DFT results

According to Boltzmann equation in PET-MAD, on a structure that the potential relaxed and DFT didn't, Y2W3O12 (space group P21/c) (temperature: 300) has an average phonon thermal conductivity at 300 K from Boltzmann transport with an ML potential of 0.95 W/(m·K), a maximum directional lattice thermal conductivity κ_lat at T = 300 K (BTE with MLIP force constants) of 1.03 W/(m·K), a lattice thermal conductivity along the least conductive direction at 300 K (BTE, machine-learned potential) of 0.82 W/(m·K), a highest-to-lowest directional ratio of lattice thermal conductivity κ_l at 300 K obtained by solving the BTE with a machine learning potential (MLP) of 1.26, an average lattice thermal conductivity without isotope scattering at 300 K from the Boltzmann transport equation with a machine-learned interatomic potential of 0.95 W/(m·K) and an average phonon broadening relative to mode frequency at 300 K from the BTE with a machine-learning force field of 3.60 %. According to Boltzmann equation in PET-MAD, on a structure that the potential relaxed and DFT didn't, RhYTeO6 (space group P312, No. 149) (temperature: 300) has an average phonon thermal conductivity at 300 K from Boltzmann transport with an ML potential of 13.22 W/(m·K), a maximum directional lattice thermal conductivity κ_lat at T = 300 K (BTE with MLIP force constants) of 14.95 W/(m·K), a lattice thermal conductivity along the least conductive direction at 300 K (BTE, machine-learned potential) of 9.77 W/(m·K), a highest-to-lowest directional ratio of lattice thermal conductivity κ_l at 300 K obtained by solving the BTE with a machine learning potential (MLP) of 1.53, an average lattice thermal conductivity without isotope scattering at 300 K from the Boltzmann transport equation with a machine-learned interatomic potential of 13.34 W/(m·K) and an average phonon broadening relative to mode frequency at 300 K from the BTE with a machine-learning force field of 0.75 %. According to Boltzmann equation in PET-OMat, on a structure that the potential relaxed and DFT didn't, NiGeO3 (space group R-3, No. 148) (temperature: 300) has an average phonon thermal conductivity at 300 K from Boltzmann transport with an ML potential of 12.46 W/(m·K), a maximum directional lattice thermal conductivity κ_lat at T = 300 K (BTE with MLIP force constants) of 13.27 W/(m·K), a lattice thermal conductivity along the least conductive direction at 300 K (BTE, machine-learned potential) of 10.83 W/(m·K), a highest-to-lowest directional ratio of lattice thermal conductivity κ_l at 300 K obtained by solving the BTE with a machine learning potential (MLP) of 1.23, an average lattice thermal conductivity without isotope scattering at 300 K from the Boltzmann transport equation with a machine-learned interatomic potential of 12.68 W/(m·K) and an average phonon broadening relative to mode frequency at 300 K from the BTE with a machine-learning force field of 1.77 %. According to Boltzmann equation in PET-MAD, on a structure that the potential relaxed and DFT didn't, AlBeAsTe (space group R3m, No. 160) (temperature: 300) has an average phonon thermal conductivity at 300 K from Boltzmann transport with an ML potential of 53.82 W/(m·K), a maximum directional lattice thermal conductivity κ_lat at T = 300 K (BTE with MLIP force constants) of 57.53 W/(m·K), a lattice thermal conductivity along the least conductive direction at 300 K (BTE, machine-learned potential) of 46.38 W/(m·K), a highest-to-lowest directional ratio of lattice thermal conductivity κ_l at 300 K obtained by solving the BTE with a machine learning potential (MLP) of 1.24, an average lattice thermal conductivity without isotope scattering at 300 K from the Boltzmann transport equation with a machine-learned interatomic potential of 62.38 W/(m·K) and an average phonon broadening relative to mode frequency at 300 K from the BTE with a machine-learning force field of 0.34 %. According to Boltzmann equation in PET-OMat, on a structure that the potential relaxed and DFT didn't, MnNiC2O6 (space group R-3, No. 148) (temperature: 300) has an average phonon thermal conductivity at 300 K from Boltzmann transport with an ML potential of 7.14 W/(m·K), a maximum directional lattice thermal conductivity κ_lat at T = 300 K (BTE with MLIP force constants) of 7.19 W/(m·K), a lattice thermal conductivity along the least conductive direction at 300 K (BTE, machine-learned potential) of 7.02 W/(m·K), a highest-to-lowest directional ratio of lattice thermal conductivity κ_l at 300 K obtained by solving the BTE with a machine learning potential (MLP) of 1.02, an average lattice thermal conductivity without isotope scattering at 300 K from the Boltzmann transport equation with a machine-learned interatomic potential of 7.20 W/(m·K) and an average phonon broadening relative to mode frequency at 300 K from the BTE with a machine-learning force field of 1.49 %. At the Boltzmann equation in PET-MAD, on a structure that the potential relaxed and DFT didn't level, ordered CdTe0.25S0.75 (space group P-43m, No. 215) (temperature: 300) shows an average phonon thermal conductivity at 300 K from Boltzmann transport with an ML potential of 5.35 W/(m·K), a maximum directional lattice thermal conductivity κ_lat at T = 300 K (BTE with MLIP force constants) of 5.35 W/(m·K), a lattice thermal conductivity along the least conductive direction at 300 K (BTE, machine-learned potential) of 5.35 W/(m·K), a highest-to-lowest directional ratio of lattice thermal conductivity κ_l at 300 K obtained by solving the BTE with a machine learning potential (MLP) of 1.00, an average lattice thermal conductivity without isotope scattering at 300 K from the Boltzmann transport equation with a machine-learned interatomic potential of 5.44 W/(m·K) and an average phonon broadening relative to mode frequency at 300 K from the BTE with a machine-learning force field of 1.63 %. At the Boltzmann equation in PET-MAD, on a structure that the potential relaxed and DFT didn't level, BaMgPt2O6 (space group Cmcm) (temperature: 300) shows an average phonon thermal conductivity at 300 K from Boltzmann transport with an ML potential of 11.85 W/(m·K), a maximum directional lattice thermal conductivity κ_lat at T = 300 K (BTE with MLIP force constants) of 16.35 W/(m·K), a lattice thermal conductivity along the least conductive direction at 300 K (BTE, machine-learned potential) of 4.18 W/(m·K), a highest-to-lowest directional ratio of lattice thermal conductivity κ_l at 300 K obtained by solving the BTE with a machine learning potential (MLP) of 3.92, an average lattice thermal conductivity without isotope scattering at 300 K from the Boltzmann transport equation with a machine-learned interatomic potential of 12.03 W/(m·K) and an average phonon broadening relative to mode frequency at 300 K from the BTE with a machine-learning force field of 0.98 %. At the Boltzmann equation in PET-MAD, on a structure that the potential relaxed and DFT didn't level, Ca4PbO5 (space group P21/c) (temperature: 300) shows an average phonon thermal conductivity at 300 K from Boltzmann transport with an ML potential of 2.94 W/(m·K), a maximum directional lattice thermal conductivity κ_lat at T = 300 K (BTE with MLIP force constants) of 3.96 W/(m·K), a lattice thermal conductivity along the least conductive direction at 300 K (BTE, machine-learned potential) of 2.29 W/(m·K), a highest-to-lowest directional ratio of lattice thermal conductivity κ_l at 300 K obtained by solving the BTE with a machine learning potential (MLP) of 1.73, an average lattice thermal conductivity without isotope scattering at 300 K from the Boltzmann transport equation with a machine-learned interatomic potential of 2.95 W/(m·K) and an average phonon broadening relative to mode frequency at 300 K from the BTE with a machine-learning force field of 2.95 %. At the Boltzmann equation in PET-OMat, on a structure that the potential relaxed and DFT didn't level, Pt4Mn2Zn2MgSr3O18 (space group C2/m, No. 12) (temperature: 300) shows an average phonon thermal conductivity at 300 K from Boltzmann transport with an ML potential of 5.12 W/(m·K), a maximum directional lattice thermal conductivity κ_lat at T = 300 K (BTE with MLIP force constants) of 6.89 W/(m·K), a lattice thermal conductivity along the least conductive direction at 300 K (BTE, machine-learned potential) of 1.95 W/(m·K), a highest-to-lowest directional ratio of lattice thermal conductivity κ_l at 300 K obtained by solving the BTE with a machine learning potential (MLP) of 3.53, an average lattice thermal conductivity without isotope scattering at 300 K from the Boltzmann transport equation with a machine-learned interatomic potential of 5.17 W/(m·K) and an average phonon broadening relative to mode frequency at 300 K from the BTE with a machine-learning force field of 1.91 %. According to Boltzmann equation in PET-MAD, on a structure that the potential relaxed and DFT didn't, Zr2Mg2B2TeO12 (space group C2, No. 5) (temperature: 300) has an average phonon thermal conductivity at 300 K from Boltzmann transport with an ML potential of 7.43 W/(m·K), a maximum directional lattice thermal conductivity κ_lat at T = 300 K (BTE with MLIP force constants) of 8.11 W/(m·K), a lattice thermal conductivity along the least conductive direction at 300 K (BTE, machine-learned potential) of 7.02 W/(m·K), a highest-to-lowest directional ratio of lattice thermal conductivity κ_l at 300 K obtained by solving the BTE with a machine learning potential (MLP) of 1.16, an average lattice thermal conductivity without isotope scattering at 300 K from the Boltzmann transport equation with a machine-learned interatomic potential of 7.54 W/(m·K) and an average phonon broadening relative to mode frequency at 300 K from the BTE with a machine-learning force field of 1.16 %. As measured, V2O5 (Pmmn) has a thermal conductivity of 4.4 W/(m K) (298 K). At the Boltzmann equation in PET-MAD, on a structure that the potential relaxed and DFT didn't level, vanadia (V2O5) (space group C2/m, No. 12) (temperature: 300) shows an average phonon thermal conductivity at 300 K from Boltzmann transport with an ML potential of 4.61 W/(m·K), a maximum directional lattice thermal conductivity κ_lat at T = 300 K (BTE with MLIP force constants) of 7.48 W/(m·K), a lattice thermal conductivity along the least conductive direction at 300 K (BTE, machine-learned potential) of 1.90 W/(m·K), a highest-to-lowest directional ratio of lattice thermal conductivity κ_l at 300 K obtained by solving the BTE with a machine learning potential (MLP) of 3.93, an average lattice thermal conductivity without isotope scattering at 300 K from the Boltzmann transport equation with a machine-learned interatomic potential of 4.62 W/(m·K) and an average phonon broadening relative to mode frequency at 300 K from the BTE with a machine-learning force field of 3.82 %. According to Boltzmann equation in PET-OMat, on a structure that the potential relaxed and DFT didn't, Cu3WO6 (space group Pa-3) (temperature: 300) has an average phonon thermal conductivity at 300 K from Boltzmann transport with an ML potential of 1.48 W/(m·K), a maximum directional lattice thermal conductivity κ_lat at T = 300 K (BTE with MLIP force constants) of 1.48 W/(m·K), a lattice thermal conductivity along the least conductive direction at 300 K (BTE, machine-learned potential) of 1.48 W/(m·K), a highest-to-lowest directional ratio of lattice thermal conductivity κ_l at 300 K obtained by solving the BTE with a machine learning potential (MLP) of 1.00, an average lattice thermal conductivity without isotope scattering at 300 K from the Boltzmann transport equation with a machine-learned interatomic potential of 1.49 W/(m·K) and an average phonon broadening relative to mode frequency at 300 K from the BTE with a machine-learning force field of 5.70 %. According to Boltzmann equation in PET-OMat, on a structure that the potential relaxed and DFT didn't, Cu2V2O7 (space group Fdd2) (temperature: 300) has an average phonon thermal conductivity at 300 K from Boltzmann transport with an ML potential of 1.89 W/(m·K), a maximum directional lattice thermal conductivity κ_lat at T = 300 K (BTE with MLIP force constants) of 2.49 W/(m·K), a lattice thermal conductivity along the least conductive direction at 300 K (BTE, machine-learned potential) of 1.52 W/(m·K), a highest-to-lowest directional ratio of lattice thermal conductivity κ_l at 300 K obtained by solving the BTE with a machine learning potential (MLP) of 1.64, an average lattice thermal conductivity without isotope scattering at 300 K from the Boltzmann transport equation with a machine-learned interatomic potential of 1.90 W/(m·K) and an average phonon broadening relative to mode frequency at 300 K from the BTE with a machine-learning force field of 4.19 %. According to Boltzmann equation in PET-MAD, on a structure that the potential relaxed and DFT didn't, RhSbTe (space group P213, No. 198) (temperature: 300) has an average phonon thermal conductivity at 300 K from Boltzmann transport with an ML potential of 17.67 W/(m·K), a maximum directional lattice thermal conductivity κ_lat at T = 300 K (BTE with MLIP force constants) of 17.67 W/(m·K), a lattice thermal conductivity along the least conductive direction at 300 K (BTE, machine-learned potential) of 17.67 W/(m·K), a highest-to-lowest directional ratio of lattice thermal conductivity κ_l at 300 K obtained by solving the BTE with a machine learning potential (MLP) of 1.00, an average lattice thermal conductivity without isotope scattering at 300 K from the Boltzmann transport equation with a machine-learned interatomic potential of 18.55 W/(m·K) and an average phonon broadening relative to mode frequency at 300 K from the BTE with a machine-learning force field of 0.25 %. According to Boltzmann equation in PET-MAD, on a structure that the potential relaxed and DFT didn't, zinc metatitanate (ZnTiO3) (space group R-3, No. 148) (temperature: 300) has an average phonon thermal conductivity at 300 K from Boltzmann transport with an ML potential of 5.80 W/(m·K), a maximum directional lattice thermal conductivity κ_lat at T = 300 K (BTE with MLIP force constants) of 5.99 W/(m·K), a lattice thermal conductivity along the least conductive direction at 300 K (BTE, machine-learned potential) of 5.42 W/(m·K), a highest-to-lowest directional ratio of lattice thermal conductivity κ_l at 300 K obtained by solving the BTE with a machine learning potential (MLP) of 1.10, an average lattice thermal conductivity without isotope scattering at 300 K from the Boltzmann transport equation with a machine-learned interatomic potential of 5.86 W/(m·K) and an average phonon broadening relative to mode frequency at 300 K from the BTE with a machine-learning force field of 3.35 %. According to Boltzmann equation in PET-MAD, on a structure that the potential relaxed and DFT didn't, AlSiPN4 (space group R-3, No. 148) (temperature: 300, grain: 20) has an average phonon thermal conductivity at 300 K from Boltzmann transport with an ML potential of 46.20 W/(m·K), a maximum directional lattice thermal conductivity κ_lat at T = 300 K (BTE with MLIP force constants) of 61.33 W/(m·K), a lattice thermal conductivity along the least conductive direction at 300 K (BTE, machine-learned potential) of 38.63 W/(m·K), a highest-to-lowest directional ratio of lattice thermal conductivity κ_l at 300 K obtained by solving the BTE with a machine learning potential (MLP) of 1.59, an average lattice thermal conductivity without isotope scattering at 300 K from the Boltzmann transport equation with a machine-learned interatomic potential of 46.36 W/(m·K) and an average phonon broadening relative to mode frequency at 300 K from the BTE with a machine-learning force field of 0.35 %. In experiments on NiYSb (F-43m), the thermal conductivity is 2.3 W/(m K) (300 K, lattice part). At the Boltzmann equation in PET-MAD, on a structure that the potential relaxed and DFT didn't level, half-Heusler NiYSb (temperature: 300) shows an average phonon thermal conductivity at 300 K from Boltzmann transport with an ML potential of 6.93 W/(m·K), a maximum directional lattice thermal conductivity κ_lat at T = 300 K (BTE with MLIP force constants) of 6.93 W/(m·K), a lattice thermal conductivity along the least conductive direction at 300 K (BTE, machine-learned potential) of 6.93 W/(m·K), a highest-to-lowest directional ratio of lattice thermal conductivity κ_l at 300 K obtained by solving the BTE with a machine learning potential (MLP) of 1.00, an average lattice thermal conductivity without isotope scattering at 300 K from the Boltzmann transport equation with a machine-learned interatomic potential of 7.08 W/(m·K) and an average phonon broadening relative to mode frequency at 300 K from the BTE with a machine-learning force field of 1.02 %. At the Boltzmann equation in PET-MAD, on a structure that the potential relaxed and DFT didn't level, molybdic oxide (MoO3) (space group I4/m, No. 87) (temperature: 300) shows an average phonon thermal conductivity at 300 K from Boltzmann transport with an ML potential of 4.13 W/(m·K), a maximum directional lattice thermal conductivity κ_lat at T = 300 K (BTE with MLIP force constants) of 7.91 W/(m·K), a lattice thermal conductivity along the least conductive direction at 300 K (BTE, machine-learned potential) of 2.24 W/(m·K), a highest-to-lowest directional ratio of lattice thermal conductivity κ_l at 300 K obtained by solving the BTE with a machine learning potential (MLP) of 3.53, an average lattice thermal conductivity without isotope scattering at 300 K from the Boltzmann transport equation with a machine-learned interatomic potential of 4.17 W/(m·K) and an average phonon broadening relative to mode frequency at 300 K from the BTE with a machine-learning force field of 2.19 %. At the Boltzmann equation in PET-MAD, on a structure that the potential relaxed and DFT didn't level, Ga19Sb15P4 (space group R3, No. 146) (temperature: 300) shows an average phonon thermal conductivity at 300 K from Boltzmann transport with an ML potential of 14.08 W/(m·K), a maximum directional lattice thermal conductivity κ_lat at T = 300 K (BTE with MLIP force constants) of 14.35 W/(m·K), a lattice thermal conductivity along the least conductive direction at 300 K (BTE, machine-learned potential) of 13.54 W/(m·K), a highest-to-lowest directional ratio of lattice thermal conductivity κ_l at 300 K obtained by solving the BTE with a machine learning potential (MLP) of 1.06, an average lattice thermal conductivity without isotope scattering at 300 K from the Boltzmann transport equation with a machine-learned interatomic potential of 14.22 W/(m·K) and an average phonon broadening relative to mode frequency at 300 K from the BTE with a machine-learning force field of 0.63 %. According to Boltzmann equation in PET-MAD, on a structure that the potential relaxed and DFT didn't, BiInRb3As (space group Ima2, No. 46) (temperature: 300) has an average phonon thermal conductivity at 300 K from Boltzmann transport with an ML potential of 0.29 W/(m·K), a maximum directional lattice thermal conductivity κ_lat at T = 300 K (BTE with MLIP force constants) of 0.41 W/(m·K), a lattice thermal conductivity along the least conductive direction at 300 K (BTE, machine-learned potential) of 0.22 W/(m·K), a highest-to-lowest directional ratio of lattice thermal conductivity κ_l at 300 K obtained by solving the BTE with a machine learning potential (MLP) of 1.81, an average lattice thermal conductivity without isotope scattering at 300 K from the Boltzmann transport equation with a machine-learned interatomic potential of 0.29 W/(m·K) and an average phonon broadening relative to mode frequency at 300 K from the BTE with a machine-learning force field of 5.33 %. According to Boltzmann equation in PET-MAD, on a structure that the potential relaxed and DFT didn't, KAl2GeSb (space group P3m1) (temperature: 300) has an average phonon thermal conductivity at 300 K from Boltzmann transport with an ML potential of 3.57 W/(m·K), a maximum directional lattice thermal conductivity κ_lat at T = 300 K (BTE with MLIP force constants) of 4.62 W/(m·K), a lattice thermal conductivity along the least conductive direction at 300 K (BTE, machine-learned potential) of 1.48 W/(m·K), a highest-to-lowest directional ratio of lattice thermal conductivity κ_l at 300 K obtained by solving the BTE with a machine learning potential (MLP) of 3.12, an average lattice thermal conductivity without isotope scattering at 300 K from the Boltzmann transport equation with a machine-learned interatomic potential of 3.61 W/(m·K) and an average phonon broadening relative to mode frequency at 300 K from the BTE with a machine-learning force field of 1.55 %. At the Boltzmann equation in PET-OMat, on a structure that the potential relaxed and DFT didn't level, ThCu6O8 (space group Fm-3m, No. 225) (temperature: 300, grain: 50) shows an average phonon thermal conductivity at 300 K from Boltzmann transport with an ML potential of 9.53 W/(m·K), a maximum directional lattice thermal conductivity κ_lat at T = 300 K (BTE with MLIP force constants) of 9.53 W/(m·K), a lattice thermal conductivity along the least conductive direction at 300 K (BTE, machine-learned potential) of 9.53 W/(m·K), a highest-to-lowest directional ratio of lattice thermal conductivity κ_l at 300 K obtained by solving the BTE with a machine learning potential (MLP) of 1.00, an average lattice thermal conductivity without isotope scattering at 300 K from the Boltzmann transport equation with a machine-learned interatomic potential of 9.60 W/(m·K) and an average phonon broadening relative to mode frequency at 300 K from the BTE with a machine-learning force field of 2.25 %. According to Boltzmann equation in PET-MAD, on a structure that the potential relaxed and DFT didn't, WBe3N4 (space group P-43m, No. 215) (temperature: 300) has an average phonon thermal conductivity at 300 K from Boltzmann transport with an ML potential of 57.94 W/(m·K), a maximum directional lattice thermal conductivity κ_lat at T = 300 K (BTE with MLIP force constants) of 57.94 W/(m·K), a lattice thermal conductivity along the least conductive direction at 300 K (BTE, machine-learned potential) of 57.94 W/(m·K), a highest-to-lowest directional ratio of lattice thermal conductivity κ_l at 300 K obtained by solving the BTE with a machine learning potential (MLP) of 1.00, an average lattice thermal conductivity without isotope scattering at 300 K from the Boltzmann transport equation with a machine-learned interatomic potential of 59.96 W/(m·K) and an average phonon broadening relative to mode frequency at 300 K from the BTE with a machine-learning force field of 0.41 %. According to Boltzmann equation in PET-MAD, on a structure that the potential relaxed and DFT didn't, CsBeP (space group Pnma) (temperature: 300) has an average phonon thermal conductivity at 300 K from Boltzmann transport with an ML potential of 3.78 W/(m·K), a maximum directional lattice thermal conductivity κ_lat at T = 300 K (BTE with MLIP force constants) of 10.02 W/(m·K), a lattice thermal conductivity along the least conductive direction at 300 K (BTE, machine-learned potential) of 0.65 W/(m·K), a highest-to-lowest directional ratio of lattice thermal conductivity κ_l at 300 K obtained by solving the BTE with a machine learning potential (MLP) of 15.53, an average lattice thermal conductivity without isotope scattering at 300 K from the Boltzmann transport equation with a machine-learned interatomic potential of 3.78 W/(m·K) and an average phonon broadening relative to mode frequency at 300 K from the BTE with a machine-learning force field of 3.60 %. According to Boltzmann equation in PET-MAD, on a structure that the potential relaxed and DFT didn't, CuAuSiTe3 (space group Cc) (temperature: 300) has an average phonon thermal conductivity at 300 K from Boltzmann transport with an ML potential of 0.38 W/(m·K), a maximum directional lattice thermal conductivity κ_lat at T = 300 K (BTE with MLIP force constants) of 0.42 W/(m·K), a lattice thermal conductivity along the least conductive direction at 300 K (BTE, machine-learned potential) of 0.32 W/(m·K), a highest-to-lowest directional ratio of lattice thermal conductivity κ_l at 300 K obtained by solving the BTE with a machine learning potential (MLP) of 1.33, an average lattice thermal conductivity without isotope scattering at 300 K from the Boltzmann transport equation with a machine-learned interatomic potential of 0.39 W/(m·K) and an average phonon broadening relative to mode frequency at 300 K from the BTE with a machine-learning force field of 6.77 %. At the Boltzmann equation in PET-MAD, on a structure that the potential relaxed and DFT didn't level, KYTe2 (space group R-3m) (temperature: 300, grain: 50) shows an average phonon thermal conductivity at 300 K from Boltzmann transport with an ML potential of 3.14 W/(m·K), a maximum directional lattice thermal conductivity κ_lat at T = 300 K (BTE with MLIP force constants) of 3.66 W/(m·K), a lattice thermal conductivity along the least conductive direction at 300 K (BTE, machine-learned potential) of 2.08 W/(m·K), a highest-to-lowest directional ratio of lattice thermal conductivity κ_l at 300 K obtained by solving the BTE with a machine learning potential (MLP) of 1.76, an average lattice thermal conductivity without isotope scattering at 300 K from the Boltzmann transport equation with a machine-learned interatomic potential of 3.19 W/(m·K) and an average phonon broadening relative to mode frequency at 300 K from the BTE with a machine-learning force field of 1.50 %. At the Boltzmann equation in PET-MAD, on a structure that the potential relaxed and DFT didn't level, AgKO2 (space group Pmmm, No. 47) (temperature: 300) shows an average phonon thermal conductivity at 300 K from Boltzmann transport with an ML potential of 10.98 W/(m·K), a maximum directional lattice thermal conductivity κ_lat at T = 300 K (BTE with MLIP force constants) of 26.17 W/(m·K), a lattice thermal conductivity along the least conductive direction at 300 K (BTE, machine-learned potential) of 3.04 W/(m·K), a highest-to-lowest directional ratio of lattice thermal conductivity κ_l at 300 K obtained by solving the BTE with a machine learning potential (MLP) of 8.60, an average lattice thermal conductivity without isotope scattering at 300 K from the Boltzmann transport equation with a machine-learned interatomic potential of 11.09 W/(m·K) and an average phonon broadening relative to mode frequency at 300 K from the BTE with a machine-learning force field of 2.01 %. According to Boltzmann equation in PET-MAD, on a structure that the potential relaxed and DFT didn't, Cu3O4 (space group P21/c, No. 14) (temperature: 300) has an average phonon thermal conductivity at 300 K from Boltzmann transport with an ML potential of 32.09 W/(m·K), a maximum directional lattice thermal conductivity κ_lat at T = 300 K (BTE with MLIP force constants) of 40.39 W/(m·K), a lattice thermal conductivity along the least conductive direction at 300 K (BTE, machine-learned potential) of 18.17 W/(m·K), a highest-to-lowest directional ratio of lattice thermal conductivity κ_l at 300 K obtained by solving the BTE with a machine learning potential (MLP) of 2.22, an average lattice thermal conductivity without isotope scattering at 300 K from the Boltzmann transport equation with a machine-learned interatomic potential of 33.31 W/(m·K) and an average phonon broadening relative to mode frequency at 300 K from the BTE with a machine-learning force field of 0.54 %. According to Boltzmann equation in PET-MAD, on a structure that the potential relaxed and DFT didn't, copper(I) gallium oxide (CuGaO2) (space group R-3m, No. 166) (temperature: 300) has an average phonon thermal conductivity at 300 K from Boltzmann transport with an ML potential of 23.76 W/(m·K), a maximum directional lattice thermal conductivity κ_lat at T = 300 K (BTE with MLIP force constants) of 37.06 W/(m·K), a lattice thermal conductivity along the least conductive direction at 300 K (BTE, machine-learned potential) of 17.11 W/(m·K), a highest-to-lowest directional ratio of lattice thermal conductivity κ_l at 300 K obtained by solving the BTE with a machine learning potential (MLP) of 2.17, an average lattice thermal conductivity without isotope scattering at 300 K from the Boltzmann transport equation with a machine-learned interatomic potential of 24.25 W/(m·K) and an average phonon broadening relative to mode frequency at 300 K from the BTE with a machine-learning force field of 2.40 %. According to Boltzmann equation in PET-MAD, on a structure that the potential relaxed and DFT didn't, CsTlZrTe3 (space group P21/c) (temperature: 300) has an average phonon thermal conductivity at 300 K from Boltzmann transport with an ML potential of 0.30 W/(m·K), a maximum directional lattice thermal conductivity κ_lat at T = 300 K (BTE with MLIP force constants) of 0.60 W/(m·K), a lattice thermal conductivity along the least conductive direction at 300 K (BTE, machine-learned potential) of 0.15 W/(m·K), a highest-to-lowest directional ratio of lattice thermal conductivity κ_l at 300 K obtained by solving the BTE with a machine learning potential (MLP) of 4.13, an average lattice thermal conductivity without isotope scattering at 300 K from the Boltzmann transport equation with a machine-learned interatomic potential of 0.31 W/(m·K) and an average phonon broadening relative to mode frequency at 300 K from the BTE with a machine-learning force field of 7.04 %. At the Boltzmann equation in PET-MAD, on a structure that the potential relaxed and DFT didn't level, La2Se3O10 (space group C2/c, No. 15) (temperature: 300) shows an average phonon thermal conductivity at 300 K from Boltzmann transport with an ML potential of 1.47 W/(m·K), a maximum directional lattice thermal conductivity κ_lat at T = 300 K (BTE with MLIP force constants) of 1.58 W/(m·K), a lattice thermal conductivity along the least conductive direction at 300 K (BTE, machine-learned potential) of 1.37 W/(m·K), a highest-to-lowest directional ratio of lattice thermal conductivity κ_l at 300 K obtained by solving the BTE with a machine learning potential (MLP) of 1.15, an average lattice thermal conductivity without isotope scattering at 300 K from the Boltzmann transport equation with a machine-learned interatomic potential of 1.48 W/(m·K) and an average phonon broadening relative to mode frequency at 300 K from the BTE with a machine-learning force field of 3.16 %. At the Boltzmann equation in PET-MAD, on a structure that the potential relaxed and DFT didn't level, PtNiNa4O4 (space group Pmmm, No. 47) (temperature: 300) shows an average phonon thermal conductivity at 300 K from Boltzmann transport with an ML potential of 13.01 W/(m·K), a maximum directional lattice thermal conductivity κ_lat at T = 300 K (BTE with MLIP force constants) of 28.61 W/(m·K), a lattice thermal conductivity along the least conductive direction at 300 K (BTE, machine-learned potential) of 2.79 W/(m·K), a highest-to-lowest directional ratio of lattice thermal conductivity κ_l at 300 K obtained by solving the BTE with a machine learning potential (MLP) of 10.24, an average lattice thermal conductivity without isotope scattering at 300 K from the Boltzmann transport equation with a machine-learned interatomic potential of 13.12 W/(m·K) and an average phonon broadening relative to mode frequency at 300 K from the BTE with a machine-learning force field of 1.80 %.